Within PBEsol, TiMoRu6 in P-6m2 (+0.8% biaxial strain in the (11-20) plane) is found to have a lattice parameter a of 5.471 Å, a lattice parameter c of 4.322 Å, a density ρ of 11.21 g/cc, an average distance from each atom to its closest neighbor of 2.663 Å, a shortest Ti nearest-neighbour distance of 2.650 Å and a maximum first-shell Ti–neighbour separation r_max of 2.750 Å.
Within PBE, trigonal MgCd2O3 in P-3m1 is found to have a lattice parameter a of 3.242 Å, a lattice parameter c of 8.112 Å, a density ρ of 6.681 g/cc, an average distance from each atom to its closest neighbor of 2.276 Å, a shortest Cd nearest-neighbour distance of 2.360 Å and a maximum first-shell Cd–neighbour separation r_max of 2.386 Å.
rhombohedral Ga2SeTe2 in R-3m was studied in PBE+D3(BJ), where its lattice parameter a equals 3.969 Å, its lattice parameter c equals 26.64 Å, its density ρ equals 6.490 g/cc and its average distance from each atom to its closest neighbor equals 2.737 Å.
trigonal ScCu2GaO4 in P312 (+3% (0001) biaxial strain) was studied in PBEsol, where its lattice parameter a equals 5.518 Å, its lattice parameter c equals 11.21 Å, its density ρ equals 5.154 g/cc, its average distance from each atom to its closest neighbor equals 1.889 Å, its shortest O nearest-neighbour distance equals 1.822 Å and its maximum first-shell O–neighbour separation r_max equals 2.149 Å.
Within rev-vdW-DF2, trigonal SnWS3Se in P3m1 is found to have a lattice parameter a of 3.502 Å, a lattice parameter c of 11.97 Å, a density ρ of 6.241 g/cc and an average distance from each atom to its closest neighbor of 2.523 Å.
tetragonal ordered Na0.5Li0.5Cl in P4/mmm (-4.5% (001) biaxial strain) was studied in PBE, where its lattice parameter a equals 3.689 Å, its lattice parameter c equals 5.623 Å, its density ρ equals 2.188 g/cc, its average distance from each atom to its closest neighbor equals 2.609 Å, its shortest Li nearest-neighbour distance equals 2.609 Å and its maximum first-shell Li–neighbour separation r_max equals 2.811 Å.
Within LDA, cubic TaMnIrAl in F-43m is found to have a lattice parameter a of 6.010 Å, a density ρ of 13.92 g/cc and an average distance from each atom to its closest neighbor of 2.602 Å.
hexagonal ordered W0.5Mo0.5Se2 in P-6m2 (-1.5% (0001) biaxial strain) was studied in PBE+D3(BJ), where its lattice parameter a equals 3.227 Å, its lattice parameter c equals 12.82 Å, its density ρ equals 8.555 g/cc, its average distance from each atom to its closest neighbor equals 2.521 Å, its shortest W nearest-neighbour distance equals 2.525 Å and its maximum first-shell W–neighbour separation r_max equals 2.525 Å.
Within PBEsol, rhombohedral In2Ga5P7 in R3m is found to have a lattice parameter a of 3.931 Å, a lattice parameter c of 67.69 Å, a density ρ of 4.373 g/cc and an average distance from each atom to its closest neighbor of 2.375 Å.
Within PBE+D3(BJ), orthorhombic AgAuClI in Pmm2 is found to have a lattice parameter a of 4.021 Å, a b of 4.384 Å, a lattice parameter c of 5.798 Å, a density ρ of 7.590 g/cc and an average distance from each atom to its closest neighbor of 2.674 Å.
Within PBE, monoclinic Pt4Zn3Ga3 in P2/m (+2.4% (001) biaxial strain) is found to have a lattice parameter a of 5.422 Å, a b of 4.359 Å, a lattice parameter c of 7.207 Å, a density ρ of 11.56 g/cc, an average distance from each atom to its closest neighbor of 2.556 Å and a shortest Pt nearest-neighbour distance of 2.526 Å.
tetragonal Ca3LaGe8 in P-4m2 was studied in r2SCAN, where its lattice parameter a equals 4.524 Å, its lattice parameter c equals 13.88 Å, its density ρ equals 4.910 g/cc and its average distance from each atom to its closest neighbor equals 2.674 Å.
GaAl4As5 in R3m (+1.2% biaxial strain in the (0001) plane) was studied in PBE, where its lattice parameter a equals 4.106 Å, its lattice parameter c equals 49.35 Å, its density ρ equals 3.817 g/cc, its average distance from each atom to its closest neighbor equals 2.486 Å, its shortest As nearest-neighbour distance equals 2.480 Å and its maximum first-shell As–neighbour separation r_max equals 2.509 Å.
monoclinic ordered Cd0.25Zn0.75O in Cm was studied in PBE, where its lattice parameter a equals 12.38 Å, its b equals 3.364 Å, its lattice parameter c equals 5.860 Å, its density ρ equals 5.734 g/cc, its average distance from each atom to its closest neighbor equals 2.026 Å and its conventional-cell β equals 117.9 degrees.
monoclinic WO3 in P21/c (+1% biaxial strain in the (001) plane) was studied in PBEsol, where its lattice parameter a equals 7.691 Å, its b equals 7.573 Å, its lattice parameter c equals 7.650 Å, its density ρ equals 6.912 g/cc, its average distance from each atom to its closest neighbor equals 1.811 Å and its shortest O nearest-neighbour distance equals 1.804 Å. Experiment gives WO3 (monoclinic, P21/c) a = 7.297, b = 7.528, c = 7.68 Å (powder, P21/n setting, XRD Rietveld refinement, on the paper's own axes). Experiment gives unstrained WO3 (P21/c) a density of 7.16 g/cm³.
rhombohedral ordered Ga0.25Al0.75N in R-3m was studied in PBE, where its lattice parameter a equals 2.914 Å, its lattice parameter c equals 28.58 Å, its density ρ equals 4.900 g/cc, its average distance from each atom to its closest neighbor equals 2.051 Å, its shortest Al nearest-neighbour distance equals 2.038 Å and its maximum first-shell Al–neighbour separation r_max equals 2.051 Å.
monoclinic Mo3ReS7Te in Cm (+1.5% (100) biaxial strain) was studied in PBE+D3(BJ), where its lattice parameter a equals 25.27 Å, its b equals 3.202 Å, its lattice parameter c equals 5.577 Å, its density ρ equals 6.230 g/cc, its average distance from each atom to its closest neighbor equals 2.426 Å and its shortest Mo nearest-neighbour distance equals 2.405 Å.
monoclinic Te11Se in C2 was studied in PBEsol, where its lattice parameter a equals 14.86 Å, its b equals 8.596 Å, its lattice parameter c equals 5.903 Å, its density ρ equals 6.528 g/cc, its average distance from each atom to its closest neighbor equals 2.840 Å and its conventional-cell β equals 90.14 degrees.
Within PBEsol, rhombohedral YFe3 in R-3m (+1% (0001) biaxial strain) is found to have a lattice parameter a of 5.031 Å, a lattice parameter c of 23.66 Å, a density ρ of 7.389 g/cc, an average distance from each atom to its closest neighbor of 2.529 Å, a shortest Y nearest-neighbour distance of 2.900 Å and a maximum first-shell Y–neighbour separation r_max of 3.359 Å. Experimentally, unstrained YFe3 (PuNi3 type, R-3m) has a = 5.133, c = 24.6 Å.
Within PBEsol, monoclinic Nb3V3S8 in Pm (-1.2% (100) biaxial strain) is found to have a lattice parameter a of 9.302 Å, a b of 3.236 Å, a lattice parameter c of 9.168 Å, a density ρ of 4.747 g/cc, an average distance from each atom to its closest neighbor of 2.373 Å and a shortest S nearest-neighbour distance of 2.340 Å.
cubic double perovskite Sr2ZnMoO6 (at p = 2 GPa) was studied in PBEsol, where its lattice parameter a equals 7.865 Å, its density ρ equals 5.905 g/cc, its average distance from each atom to its closest neighbor equals 2.089 Å and its Zn-site bond length averaged over the 6 nearest neighbours equals 2.033 Å.
tetragonal Fe5Co2PdNi2 in P4/mmm (at p = 2 GPa) was studied in PBE, where its lattice parameter a equals 2.969 Å, its lattice parameter c equals 13.56 Å, its density ρ equals 8.627 g/cc, its average distance from each atom to its closest neighbor equals 2.477 Å, its shortest Pd nearest-neighbour distance equals 2.636 Å and its maximum first-shell Pd–neighbour separation r_max equals 2.969 Å.
orthorhombic W2AlNi in Pmm2 (at p = 8 GPa) was studied in PBEsol, where its lattice parameter a equals 2.695 Å, its b equals 4.335 Å, its lattice parameter c equals 4.679 Å, its density ρ equals 13.77 g/cc, its average distance from each atom to its closest neighbor equals 2.585 Å and its W-site bond length averaged over the 12 nearest neighbours equals 2.690 Å.
Within r2SCAN, orthorhombic ZrHf2O6 in C222 (at p = 1.5 GPa) is found to have a lattice parameter a of 6.102 Å, a b of 10.62 Å, a lattice parameter c of 6.746 Å, a density ρ of 4.136 g/cc, an average distance from each atom to its closest neighbor of 1.936 Å and a Hf-site bond length averaged over the 4 nearest neighbours of 1.934 Å.